DFT results

1. RuNi₃Si₄ [R3]: SevenNet-0 (machine-learned potential) lowest optical phonon at the zone centre (negative if imaginary) 100.7 cm⁻¹
2. InTe, sheet, -2% biaxial strain in its plane: PET-OMat-S (machine-learned potential) lowest optical phonon at the zone centre (negative if imaginary) 27.62 cm⁻¹
3. ScMn2AlC [P4/mmm], no spin: MS2 density of states within about 0.4 eV of the Fermi level 0.730 states/eV per atom
4. SbVSe₄ [P-6m2], -1% biaxial strain in the (0001) plane: PBE+D3(BJ) density of states within about 0.2 eV of the Fermi level 0.416 states/eV per atom, spin polarisation near the Fermi level -26.09 %, largest spin moment on one atom 0.952 μB, energy relative to the unstrained cell 2.081 meV/atom, mean in-plane stress, positive in tension -1.300 GPa
5. MgO, +3% biaxial strain in the (111) plane: PET-OMat-S+D3(BJ) (machine-learned potential) volume 9.8 Å³/atom [experimental value: unstrained MgO (Fm-3m): volume 9.33 Å³/atom (298 K, diffraction)]
6. ZrSnTe₄ [P2/m]: rev-vdW-DF2 volume 31.8 Å³/atom
7. ordered Ba₀.₅Sr₀.₅TiO₃ [Amm2]: PBEsol lattice constant a 7.856 Å, lattice constant b 5.594 Å, lattice constant c 5.606 Å, density 5.617 g/cm³, mean distance to the nearest neighbour 2.067 Å, shortest distance from O to its first shell of neighbours 1.885 Å
8. As₂Se₃, sheet, -1.2% uniaxial strain along a shortest lattice vector: LDA electron affinity 4.42 eV
9. Ba₂AlTaO₆ [P4/mmm], +1% biaxial strain in the (001) plane: r2SCAN (remark: doubtful) electron effective mass 0.45 m_e
10. Y₄ZnN₄O [P-43m]: SevenNet-0 (machine-learned potential) volume 14.7 Å³/atom
11. ordered Ta₀.₅Nb₀.₅MoCo₆ [P-6m2], -0.5% biaxial strain in the (0001) plane: PBE density of states within about 0.4 eV of the Fermi level 0.939 states/eV per atom, spin polarisation near the Fermi level -8.59 %, largest spin moment on one atom 0.417 μB, energy relative to the unstrained cell 1.039 meV/atom, mean in-plane stress, positive in tension -2.566 GPa
12. TiW [Cmmm], +3% uniaxial strain along [010]: WC density of states within about 0.2 eV of the Fermi level 1.287 states/eV per atom, mean Fermi velocity 4.244 10⁵ m/s